* lacunar spinel GaSe8V4 (F-43m, no. 216): HSE06+D3 calculated energy band gap 0.72 eV; vs lab value: band gap 0.17 eV (cubic lacunar spinel, single crystal, 300 K, infrared reflectivity)
* minium (trilead tetraoxide): GGA-PBE cell length a 9.040 Å, cell parameter along the c axis 6.775 Å; vs lab value: a = 8.811, c = 6.563 Å
* A15 Cr3Ga: vdW-DF2 Cr spin moment 0.00 μB
* indium sesquitelluride (Imm2, no. 44): GGA-PBEsol formation enthalpy -0.25 eV per atom; vs lab value: In2Te3 (F-43m): formation enthalpy -47 kcal/mol, or -0.408 eV/atom (298 K)
* B2Nd3Ni13 (P6/mmm, no. 191): HSE06+D3 formation enthalpy -0.38 eV per atom
* layered perovskite SRO214 (I4/mmm, no. 139): GGA-PBEsol Ru spin moment 0.00 μB
* rhombohedral dibismuth tritelluride (R-3m, no. 166): HSEsol (remark: of the electrons alone, at long wavelengths) refractive index n 5.02, n_max − n_min 0.937; vs lab value: refractive index 9.2
* monoclinic tungsten(IV) oxide: SCAN formation enthalpy -2.04 eV per atom; vs lab value: formation enthalpy -570 kJ/mol, or -1.97 eV/atom (298 K)